| Formula | Symmetry | Case | Functional | Remark | Result | experimental value |
|---|---|---|---|---|---|---|
| NaMgSb (sodium magnesium antimonide) | No. 129 | - | MS2 | - | volume 27 Å³/atom | volume = 27.57 Å³/atom (diffraction) |
| Ti2NbVO8 (titanium niobium vanadium oxide) | No. 12 | - | GGA-PBE | - | shortest distance from V to its first shell of neighbours 1.997 Å; longest distance from V to its first shell of neighbours 2.006 Å | - |
| Sn3GeO8 | No. 3 | uniaxially strained by +2% along [010] | GGA-PBEsol | - | volume 11 Å³/atom | - |
| beta-silicon nitride | No. 176 | (10-10)-plane biaxial strain: +1% | mBJ | - | mean electron effective mass 0.52 m_e | Si3N4 (amorphous): electron mass = 0.5 m_e (film, approximate value) |
| ZrSi3O8 | Fmm2 | -1.5% biaxial strain in the (100) plane | GGA-PBEsol | - | mean electron effective mass 0.69 m_e | - |
| Hf2WVO8 | C2/m | - | MACE-MPA-0 (machine-learned potential) | without LO-TO splitting | highest zone-center phonon frequency 701 cm-1 | - |
| alpha-cristobalite silica | No. 92 | uniaxially strained by +2% along [110] | r²SCAN | - | calculated smallest direct gap 6.156 eV | unstrained SiO2 (P42/mnm): optical gap = 8.75 eV (single crystal, 290 K, optical absorption threshold) |
| Fe5Cu3 intermetallic | No. 139 | - | MACE-MPA-0 (machine-learned potential) | - | shear modulus (Hill average) 57.33 GPa; Young's modulus (Hill average) 153.4 GPa; elastic constant C11 280.0 GPa; elastic constant C12 63.48 GPa; elastic constant C13 130.3 GPa; elastic constant C33 208.6 GPa | - |